First-principles data

As measured, InAs (F-43m) has a band gap of 0.36 eV (cubic, 300 K).
Q: What does HSE06+D3 give for zinc-blende InAs?
A: The calculated band gap is 0.6 eV.

Measurements on Ta4Ba5O15 (P-3m1) find a band gap of 3.9 eV (layered perovskite type, powder).
Task: estimate the PBE0 result for hexagonal perovskite Ta4Ba5O15.
Answer: calculated band gap 5.4 eV

In experiments on SbSBr (Pnma), the band gap is 2.2 eV.
Task: estimate the CAM-B3LYP result for SbSBr (No. 62) (using the r2SCAN-rVV10 relaxed structure).
Answer: calculated band gap 5.0 eV

Q: What does G₀W₀@PBE give for spinel ZnGa2O4 (Fd-3m) (on the r2SCAN structure)?
A: The calculated band gap is 4.6 eV.